Simulation summary

formula & symmetry & case & functional & remark & result & measured \\
\hline
ZrTaSn$_{2}$Se$_{8}$ & P2/m & $\mathrm{Zr_{i}}^{×}$, relative to the pure elements, supercell of 36 atoms & r²SCAN+D3(BJ)+SOC & doubtful: it includes the strain energy of another functional's geometry & formation energy -2.56 eV & - \\
FrCdI3 & C2/m & (001) surface, 6.1 Å film & HSE03 & - & electron affinity 2.44 eV & - \\
Mg$_{4}$PdZn$_{2}$ & - & thin film exposing the (0001) face, approximately 7 Å thick, indexed in the ordered unit cell, with Cd on the outermost Mg sites & DFT-r2SCAN & - & work function 4.12 eV & - \\
(100)-oriented WFe$_{2}$Ni surface & I$\bar{4}$m2 & 3.6 Å thick film & DFT-HSE06 & - & work function 4.44 eV & - \\
TeAsCl & P63mc & sheet, 2 layers & rVV10 & - & hole mass (harmonic mean over directions) 0.953 m_e & - \\
ilmenite-type ZnSnO3 & R-3 & (11-20) surface, 5.3 Å film & DFT-r2SCAN & - & surface energy 1.30 J/m2 & - \\
(100)-oriented BaIr$_{2}$As$_{2}$ surface & I4/mmm & 8.1 Å thick film & DFT (LDA) & - & work function 3.82 eV & - \\
SnSi3Ge4C8 & Fmm2 & - & DFT-r2SCAN & - & mean electron effective mass 0.37 m_e & - \\
(100)-oriented VFePtPd surface & I$\bar{4}$m2 & 5.6 Å thick film & DFT-PBEsol & doubtful & surface energy 2.58 J/m2 & - \\
(001)-oriented CoPd$_{2}$Ni$_{5}$ surface & Immm & 22.5 Å thick film & r²SCAN+rVV10 & - & calculated band gap 0.00 eV & - \\
Sc$_{5}$Ga$_{2}$Si & Fmmm & - & OFR2 & - & density of states within about 0.4 eV of the Fermi level 1.069 states/eV per atom & - \\
AuAsTe & Cm & - & PET-OMAD-S (machine-learned potential) & - & bulk modulus 48 GPa & - \\
RbBS$_{3}$ & P2$_{1}$/c & - & DFT-PBEsol & - & volume 23.1 Å³/atom & volume 23.33 Å³/atom (diffraction) \\
(110)-oriented Hf$_{3}$GaN surface & Cmcm & 6.4 Å thick film & HISS & - & density of states within about 0.2 eV of the Fermi level 0.439 states/eV per atom & - \\
(110)-oriented Hf$_{2}$Ti$_{3}$CN$_{4}$ surface & I4mm & 4.4 Å thick film & rMS-RPBEl & doubtful & density of states within about 0.2 eV of the Fermi level 0.426 states/eV per atom & - \\
Ir2CuZn & P4mm & (110) surface, 3.8 Å film & DFT-PBEsol & - & density of states within about 0.2 eV of the Fermi level 1.325 states/eV per atom & - \\
Ti$_{3}$Ta$_{2}$NbRu$_{6}$ & P4mm & $\mathrm{Ru_{Ti}}^{×}$ (site 3 of 3), supercell size: 24 atoms & DFT-r2SCAN & - & mean outward shift of the defect site's first shell of neighbours 0.082 Å; largest shift of a host atom 0.239 Å & - \\
ordered Sc$_{2}$AsSe$_{0.5}$S$_{0.5}$ & P2/m & $\mathrm{N_{i}}^{×}$, supercell size: 32 atoms & DFT-r2SCAN & - & largest shift of a host atom 0.466 Å & - \\
Ti$_{2}$TaBi & - & thin film exposing the (110) face, thickness ~12 Å, P replacing the outermost Bi atoms & DFT-PBEsol & - & mean distance to the nearest neighbour 2.741 Å; height between the outermost atoms 9.574 Å; distance from a replaced site to the nearest atom of the rest of the film 2.727 Å & - \\
(11$\bar{2}$0)-oriented Mo$_{3}$RuCo$_{2}$Si$_{3}$ surface & P3m1 & 3.9 Å thick film & DFT-PBEsol & - & density of states within about 0.2 eV of the Fermi level 0.991 states/eV per atom & - \\
Ta$_{3}$MoIr$_{8}$Co$_{4}$ & Cm & - & DFT-r2SCAN & - & mean distance from Ta to its 12 nearest neighbours 2.710 Å; mean distance from Mo to its 12 nearest neighbours 2.690 Å & - \\
ordered InP$_{0.5}$Sb$_{0.5}$ & Cm & - & DFT-r2SCAN & - & volume 30.1 Å³/atom & - \\
Sc$_{4}$Ni$_{5}$Zn & P4/mmm & - & DFT-PBEsol & - & elastic constant C33 199.7 GPa; elastic constant C44 56.45 GPa; Poisson's ratio (Hill average) 0.320; longitudinal speed of sound in a polycrystal 5.601 km/s; transverse speed of sound in a polycrystal 2.884 km/s; elastic Debye temperature 394.7 K & - \\
TiCu$_{2}$Al & Fm$\bar{3}$m & - & vdW-DF3-opt1 & - & density of states within about 0.4 eV of the Fermi level 0.454 states/eV per atom & - \\
CrAlSe$_{3}$ & Cmc2$_{1}$ & isolated sheet, 2-layer stack & rVV10 & - & cleavage energy 0.38 J/m2 & - \\
B8 AlP & - & $\mathrm{Se_{Al}}$, substituted fraction x = 1/18 & DFT-r2SCAN & - & lattice constant a 3.587 Å; lattice constant c 5.789 Å; mean distance from the doped site to its 6 nearest neighbours 2.545 Å; change in volume per atom 1.235 % & - \\
CaAuBi & R$\bar{3}$m & $\mathrm{V_{Bi}}^{×}$, relative to the pure elements, supercell of 24 atoms & DFT-r2SCAN & - & formation energy 1.60 eV & - \\
PdNi$_{5}$Se$_{8}$ & I$\bar{4}$m2 & $\mathrm{Se_{Ni}}^{×}$ (4-fold site), relative to the pure elements, supercell of 28 atoms & DFT-r2SCAN & - & formation energy 1.98 eV & - \\
La$_{2}$Cu$_{4}$Ge$_{3}$As & P4mm & $\mathrm{Zn_{Ge}}$ (site 1 of 3), substituted fraction x = 1/9 & SG4 & - & density of states within about 0.4 eV of the Fermi level 0.305 states/eV per atom & - \\
In3Al3As4Sb2 & Cm & neutral As vacancy (site 2 of 4), 36-atom cell, from the pure elements & vdW-DF-cx & doubtful: it includes the strain energy of another functional's geometry & formation energy 2.35 eV & - \\
IrPdCuGa & F$\bar{4}$3m & - & DFT-PBEsol & - & density of states within about 0.4 eV of the Fermi level 0.432 states/eV per atom & - \\
Si5C2Sn3 & Cm & neutral Si vacancy (next to 3 C), 30-atom cell, from the pure elements & DFT-HSE06 & doubtful: it includes the strain energy of another functional's geometry & formation energy 3.88 eV & - \\